DFT results

Within GW (G0W0 from HSE06), MgY$_{2}$GeO$_{6}$ (space group R$\bar{3}$) is found to have a calculated electronic band gap of 7.61 eV. Within HSE06 hybrid DFT, In3GaP4 (space group P-4m2) (on the lattice of In3GaAs4) is found to have a calculated electronic band gap of 0.89 eV. In experiments on In0.75Ga0.25P (P63mc), the band gap is 1.6 eV (nanostructure, 10 K, photoluminescence assigned to band-to-band emission). Within r2SCAN meta-GGA, Cd2Zn5O7 (space group R3m) (remark: doubtful: the gap is so narrow that the bands may be crossed or inverted) is found to have a calculated electronic band gap of 0.13 eV. Within LC-ωPBE+SOC, HfTiN2S (space group I4mm) (-1% biaxial strain in the (001) plane) is found to have a calculated electronic band gap of 6.54 eV.